{"formula": "Nb4C2SeSTe2", "sg": "Cm, No. 8", "case": "+1.5% biaxial strain in the (100) plane, other dimensions held", "xc": "HSE06+D3(BJ)", "calculated band gap [eV]": 0.00}
{"formula": "AgCuMgSnTe4", "sg": "I-4, No. 82", "xc": "B3PW91", "calculated band gap [eV]": 1.13}
{"formula": "AgCu2I4", "sg": "P-42m, No. 111", "case": "+2.4% biaxial strain in the (001) plane", "xc": "PBEsol+D3(BJ)", "calculated band gap [eV]": 0.00}
{"formula": "Hf8Rh2AgAu", "sg": "I4/mmm", "case": "-2% biaxial strain in the (110) plane", "xc": "HSE06 hybrid DFT", "calculated band gap [eV]": 0.00}
{"formula": "CaV2O6", "sg": "C2/m, No. 12", "case": "-1% uniaxial strain along [001]", "xc": "HSE06 hybrid DFT", "calculated band gap [eV]": 4.50}
{"formula": "Sr2ZrAlO6", "sg": "Fm-3m, No. 225", "xc": "HISS", "calculated band gap [eV]": 0.00}
{"formula": "Na2SrGeCl6", "sg": "R3, No. 146", "case": "on the lattice of Ag2SrGeCl6", "xc": "DD-r2SCANH", "calculated band gap [eV]": 6.54}
{"formula": "RbLiBr2", "sg": "Immm, No. 71", "case": "at 4.5 GPa", "xc": "HSE06 hybrid DFT", "calculated band gap [eV]": 5.63}
{"formula": "Rh2AgZn3", "sg": "Cmmm, No. 65", "xc": "HSE06 hybrid DFT", "calculated band gap [eV]": 0.00}
{"formula": "NbTa2", "sg": "Fd-3m", "case": "on the lattice of ZrTa2", "xc": "HSE06 hybrid DFT", "calculated band gap [eV]": 0.00}
{"formula": "Bi2P2Te4I3Br", "sg": "Cm, No. 8", "xc": "rVV10", "calculated band gap [eV]": 0.59}
{"formula": "SrPdF6", "sg": "R-3m", "xc": "SOGGA11-X", "calculated band gap [eV]": 6.79}
{"formula": "FrK2F3", "sg": "P-3m1", "case": "+2.4% uniaxial strain along [0001]", "xc": "HSE06 hybrid DFT", "calculated band gap [eV]": 7.03}
{"formula": "CuNb2Sb3", "sg": "P-4m2, No. 115", "case": "+1.5% uniaxial strain along [001], other dimensions held", "xc": "MN12-SX", "calculated band gap [eV]": 0.00}
{"formula": "Mn6SSe2Te3", "sg": "Pm, No. 6", "xc": "AM05", "remark": "not the ground state", "calculated band gap [eV]": 0.00}
{"formula": "TaTi2C", "sg": "P63/mmc", "xc": "r2SCAN meta-GGA", "calculated band gap [eV]": 0.00}
{"formula": "Au3Rh", "sg": "Pm-3m, No. 221", "xc": "HSE06 hybrid DFT", "calculated band gap [eV]": 0.00}
{"formula": "AlB2N3", "sg": "Imm2, No. 44", "case": "at 8 GPa", "xc": "BEEF-vdW", "calculated band gap [eV]": 3.35}
{"formula": "NaAg3SiSe4", "sg": "P-43m, No. 215", "case": "on the lattice of NaAg3TiSe4", "xc": "WC", "calculated band gap [eV]": 0.45}
{"formula": "VS2", "sg": "R3m, No. 160", "case": "-3.6% uniaxial strain along [1-100]", "xc": "HSE06+D3(BJ)", "remark": "doubtful", "calculated band gap [eV]": 0.30}
{"formula": "ZrTaSi", "sg": "I4/mmm", "xc": "TPSS", "calculated band gap [eV]": 0.00}
{"formula": "BaCaMg6La4", "sg": "I4/mmm, No. 139", "xc": "r2SCAN meta-GGA", "calculated band gap [eV]": 0.00}
{"formula": "Sr3Ti2SnO9", "sg": "P-3m1, No. 164", "case": "-1.2% uniaxial strain along [11-20]", "xc": "DD-RSH-CAM", "calculated band gap [eV]": 5.52}
{"formula": "CoWF6", "sg": "R-3", "xc": "HSE06 hybrid DFT", "remark": "doubtful", "calculated band gap [eV]": 1.80}
{"formula": "Ti5TaAl2C4", "sg": "P3m1, No. 156", "xc": "HSE06 hybrid DFT", "calculated band gap [eV]": 0.00}
{"formula": "delafossite CuGaO2", "sg": "R-3m", "case": "+1% biaxial strain in the (10-10) plane, other dimensions held", "xc": "evGW0@PBEsol", "calculated band gap [eV]": 2.20, "observed": "unstrained CuGaO2 (R-3m): band gap = 2.55 eV (powder, optical absorption)"}
{"formula": "GaIn3P4", "sg": "Pmn21", "xc": "HSE06 hybrid DFT", "calculated band gap [eV]": 1.69, "observed": "In0.75Ga0.25P (P63mc): band gap = 1.6 eV (nanostructure, 10 K, photoluminescence assigned to band-to-band emission)"}
{"formula": "Ta4Nb4MnFe", "sg": "Cmmm, No. 65", "case": "+1.6% uniaxial strain along [010]", "xc": "vdW-DF-cx", "calculated band gap [eV]": 0.00}
{"formula": "Ga6N2P3As", "sg": "P3m1, No. 156", "xc": "vdW-DF2", "calculated band gap [eV]": 0.00}
{"formula": "Li6BiSb", "sg": "P4/mmm", "xc": "HSE06 hybrid DFT", "calculated band gap [eV]": 0.82}
{"formula": "NbAuPd", "sg": "Cmme, No. 67", "xc": "HSE06 hybrid DFT", "calculated band gap [eV]": 0.00}
{"formula": "BaPtAs2O8", "sg": "C2/m", "xc": "GW (G₀W₀@r2SCAN)", "calculated band gap [eV]": 3.76}